Calculations on XA-type Fe2CoSi with rVV10 yield a mean atomic volume of 11.1 Å³ per atom. With DFT-LDA, we obtain for Ru2TiSi in Fm-3m a mean atomic volume of 12.8 Å³ per atom. As measured, SrMoO4 (I41/a) has a volume of 14.71 Å³/atom (diffraction). With PBE+U, we obtain for scheelite-type strontium molybdate a mean atomic volume of 15.2 Å³ per atom. Measurements on Na2O (Fm-3m) find a volume of 14.25 Å³/atom (diffraction). With PBE+D3, we obtain for antifluorite disodium oxide a mean atomic volume of 13.8 Å³ per atom. When Ba4Cu3Ge20 (Pm-3n) is measured, the volume is 22.53 Å³/atom (diffraction). With vdW-DF3-opt2, we obtain for the barium copper germanide Ba4Cu3Ge20 in Pm-3n a mean atomic volume of 22.7 Å³ per atom. Calculations on the potassium sodium tin selenide K3NaSn3Se8 in P4/nbm with DFT (PBE) yield a mean atomic volume of 32.5 Å³ per atom. Measurements on Ba3Ta2Se9 (P21/c) find a volume of 28.37 Å³/atom (273 K, diffraction). Calculations on Ba3Ta2Se9 in P21/c with RPBE (remark: it relaxed far from the starting structure) yield a mean atomic volume of 33.4 Å³ per atom. In experiments on PtSi (Pnma), the volume is 14.95 Å³/atom (diffraction). With rVV10, we obtain for MnP-type platinum silicide a mean atomic volume of 15.9 Å³ per atom. In experiments on Th3Si2 (P4/mbm), the volume is 25.50 Å³/atom (diffraction). With r2SCAN-L, we obtain for the thorium silicide Th3Si2 in P4/mbm a mean atomic volume of 25.8 Å³ per atom. Calculations on rhombohedral CsGeCl3 in R3m with hybrid DFT (HSE06) yield a mean atomic volume of 33.9 Å³ per atom. Measurements on V3Ge (Pm-3n) find a volume of 13.55 Å³/atom (diffraction). Calculations on Cr3Si-type V3Ge with vdW-DF-cx yield a mean atomic volume of 13.1 Å³ per atom. Experiment gives Tb (P63/mmc) a volume of 31.97 Å³/atom (diffraction). With MS2, we obtain for hexagonal close-packed terbium metal a mean atomic volume of 30.8 Å³ per atom. In experiments on K3B6O10Cl (R3m), the volume is 12.99 Å³/atom (296 K, diffraction). Calculations on K3B6O10Cl in R3m with HSE06+D3 yield a mean atomic volume of 12.7 Å³ per atom. Measurements on HfCo (Pm-3m) find a volume of 15.84 Å³/atom (diffraction). Calculations on B2 HfCo with PET-OMATPES (a learned potential that was trained on r2SCAN), at its own relaxed structure and not DFT's yield a mean atomic volume of 15.8 Å³ per atom. Experiment gives Na2MnGe2Se6 (I4/mcm) a volume of 26.19 Å³/atom (153 K, diffraction). With r2SCAN0, we obtain for Na2MnGe2Se6 in I4/mcm a mean atomic volume of 27.6 Å³ per atom. Experiment gives RbBr (Fm-3m) a volume of 40.65 Å³/atom (diffraction). With vdW-DF2, we obtain for NaCl-type rubidium bromide a mean atomic volume of 43.0 Å³ per atom.